Simulation summary

Calculations on Sr2OPo (space group P4/nmm) with r2SCAN meta-GGA yield a bulk modulus B_0 of 44 GPa.

Calculations on sodium trichlorostannate (NaSnCl3) (space group Cm, no. 8) with GGA-PBEsol yield an average nearest-neighbor distance at the 5-coordinate Na site of 2.812 Å.

With AM05, we obtain for Ti3Nb3Pt2 (space group Pmm2, no. 25) a computed energy gap of 0.00 eV.

Calculations on NaBaP (space group F-43m, no. 216) with r2SCAN meta-GGA yield a cell volume per atom of 32.8 A^3/atom. When NaBaP (P-62m) is measured, the volume is 28.37 Å³/atom (diffraction).

Calculations on copper diarsenate (Cu2As2O7) (space group C2/m, no. 12) (-1.6% uniaxial strain along [001]) with PET-OMat-S (machine-learned potential) yield a ΔE vs. the undeformed cell of 0.519 meV/atom and a tension-positive uniaxial stress of -0.736 GPa.

Calculations on MgCdZnSe3 (space group P63mc, no. 186) with r2SCAN meta-GGA yield a threshold energy for strong absorption (10 per micrometer) of 3.183 eV, a R(589 nm) of 19.60 %, an index of refraction n for 589 nm light of 2.576, a 589 nm extinction coefficient of 0.165, an index of refraction n for 193 nm light of 2.382 and a 193 nm extinction coefficient of 1.611.

With r2SCAN meta-GGA, we obtain for Pb3CdSSe3 (space group P4mm, no. 99) (+1% biaxial strain in the (001) plane) a ΔE vs. the undeformed cell of 2.033 meV/atom and a half-trace of the in-plane stress tensor (compression negative) of 1.269 GPa.

Calculations on ZrNb2Mn (space group P4/mmm, no. 123) (+3% uniaxial strain along [110]) with SevenNet-l3i5 (machine-learned potential) yield a ΔE vs. the undeformed cell of 3.563 meV/atom and a tension-positive uniaxial stress of 2.152 GPa.

Calculations on PbCd3SeTe3 (space group Pmm2, no. 25) with HSE06 hybrid DFT yield a distance from Se to its farthest first-shell neighbor of 2.930 Å.

With r2SCAN meta-GGA, we obtain for silver antimony disulfide (AgSbS2) (space group Pnma, no. 62) (-0.5% biaxial strain in the (010) plane) a directional harmonic mean hole mass ⟨1/m_h*⟩⁻¹ of 1.446 m_0, a ΔE vs. the undeformed cell of 0.276 meV/atom and a half-trace of the in-plane stress tensor (compression negative) of -0.350 GPa.

With vdW-DF2, we obtain for ordered Si0.5Ge0.5O2 (space group I-4, no. 82) an enthalpy of formation of -2.29 eV per atom.

Calculations on HfN (space group P63/mmc) with DFT-LDA yield a near-Fermi-level density of states (DOS, window half-width ≈ 0.2 eV) of 0.265 states/eV per atom.

With r2SCAN meta-GGA, we obtain for BT2 (BaTi2O5) (space group C2/m, no. 12) a cell volume per atom of 12.8 A^3/atom. As measured, it has a volume of 12.68 Å³/atom (diffraction).

With rVV10, we obtain for U2NBiTe2 (space group P-4m2, no. 115) an enthalpy of formation of -0.10 eV per atom.

With SevenNet-0 (machine-learned potential), we obtain for Co3CuAl4 (space group P4/mmm, no. 123) an enthalpy of formation of -0.53 eV per atom.

Calculations on Sr4Al5La (space group P4/mmm, no. 123) (on the lattice of Sr4Mg5La) with HSE06 hybrid DFT (remark: doubtful) yield a near-Fermi-level density of states (DOS, window half-width ≈ 0.2 eV) of 0.543 states/eV per atom.

With PET-OMat-S (machine-learned potential), we obtain for double perovskite Ba2MnWO6 (space group Fm-3m) (remark: not the ground state) a longitudinal sound velocity v_l (polycrystalline) of 5.371 km s⁻¹, a polycrystalline transverse sound velocity of 2.965 km s⁻¹ and a θ_D from elastic constants of 403.5 K.

Calculations on Ir12FeCo2 (space group I4/m, no. 87) with PET-OMat-S (machine-learned potential) yield a c44 of 227.8 GPa, a Poisson's ratio ν_H in the Hill approximation of 0.210, a longitudinal sound velocity v_l (polycrystalline) of 5.062 km s⁻¹, a polycrystalline transverse sound velocity of 3.066 km s⁻¹ and a θ_D from elastic constants of 420.4 K.

With r2SCAN meta-GGA, we obtain for Be2Ge2PSbAs2 (space group C2) a cell volume per atom of 20.5 A^3/atom.

Calculations on Fr2CuCl5 (space group P4/mmm, no. 123) (+0.75% biaxial strain in the (001) plane) with HSE06 hybrid DFT (remark: doubtful: the k-mesh, or the interpolation on it, may be too coarse) yield a total magnetic moment per atom of 0.19 μ_B/atom.

With GGA-PBEsol, we obtain for Na2LiNiH6 (space group Fm-3m, no. 225) a bulk modulus B_0 of 40 GPa.

Calculations on B2 cobalt monosilicide (spins alternating (001) planes) with GGA-PBEsol yield a volumetric mass density of 6.888 g/cm3 and a mean nearest-neighbor separation of 2.407 Å. As measured, CoSi (P213) has a density of 6.56 g/cm³ (300 K).

Calculations on Bi2TeO6 (space group Cmce) with HSE06 hybrid DFT yield a computed min. direct gap of 2.562 eV and a median energy of optical transitions of 7.892 eV.

With DFT-LDA, we obtain for CrPS3 (space group C2/m, no. 12) (on the lattice of CrPSe3) a near-Fermi-level density of states (DOS, window half-width ≈ 0.2 eV) of 0.364 states/eV per atom, a degree of spin polarisation around E_F of -32.91 % and a maximum atom-resolved spin moment of 3.043 μB.

Calculations on LiCa2AgCl6 (space group R3, no. 146) (+2% biaxial strain in the (0001) plane, other dimensions held) with HSE06 hybrid DFT yield a mean nearest-neighbor separation of 2.613 Å, a shortest Cl–neighbor distance in the first coordination shell of 2.524 Å and a distance from Cl to its farthest first-shell neighbor of 3.223 Å.

With HSE12s, we obtain for ScCo2TaO6 (space group R3, no. 146) (remark: doubtful: the cells may be in different spin or electronic states, so their differences needn't come from the stated change) a directional harmonic mean hole mass ⟨1/m_h*⟩⁻¹ of 6.124 m_0 and a maximum atom-resolved spin moment of 2.013 μB.

Calculations on Mg4Sn3S7 (space group Imm2, no. 44) (at 1.5 GPa) with r2SCAN+D3(BJ)-ATM yield a cell volume per atom of 20.2 A^3/atom.

Calculations on manganese(II) carbodiimide (MnCN2) (space group R-3m, no. 166) with SevenNet-l3i5 (machine-learned potential) yield a cell volume per atom of 11.8 A^3/atom.

With HSE06 hybrid DFT, we obtain for ordered Ba0.25Ca0.75O (space group Cmmm, no. 65) (at 1.5 GPa) a distance from O to its farthest first-shell neighbor of 2.601 Å and a change in cell volume of -1.451 %.

Calculations on TiTaS2Te2 (space group P3m1, no. 156) with vdW-DF2 yield a cell volume per atom of 26.3 A^3/atom.

Calculations on AuInTe2 (space group I-42d, no. 122) with r2SCAN meta-GGA yield a cell volume per atom of 33.4 A^3/atom.

Calculations on PbTi2SnO6 (space group Amm2, no. 38) (-0.5% uniaxial strain along [100]) with DD-r2SCANH yield a computed energy gap of 2.92 eV.